How well do first-principles methods describe rhombohedral AlF3?

Cohesive energy: measured: 510 kcal/mol, or 5.53 eV per atom (298 K); 2067.5 kJ/mol, or 5.3571 eV per atom (298 K, standard enthalpy of atomisation) | calculated: the RPA on formation and cohesion (on r2SCAN's orbitals) 5.2 eV/atom; AFQMC on cohesion (with the RPA's size correction) 5.43 eV/atom; r2SCAN+rVV10 5.51 eV/atom; diffusion Monte Carlo on cohesion (with LDA's fixed nodes) 5.47 eV/atom; r2SCAN 5.43 eV/atom; PBE 5.25 eV/atom
Band gap: measured: 11.0 eV (approximate value) | calculated: r2SCAN 9.08 eV; DD-r2SCANH 14.98 eV; rVV10 7.55 eV; LDA 7.75 eV; GW (G₀W₀@r2SCAN) 13.74 eV; mBEEF 8.99 eV; PBEsol 7.70 eV; GW (G₀W₀@PBE) 12.54 eV; GW (G₀W₀@PBEsol) 12.49 eV; r2SCAN+rVV10 9.19 eV; RPBE 7.30 eV; PBE 7.55 eV; mBJ 11.30 eV; PW91 7.87 eV
Lattice constant c: measured: 12.448 Å (VF3 type); 12.48 Å (D0_14); 12.448 Å (diffraction) | calculated: HSE06 12.48 Å; r2SCAN 12.48 Å; PBE 12.61 Å; PBEsol 12.52 Å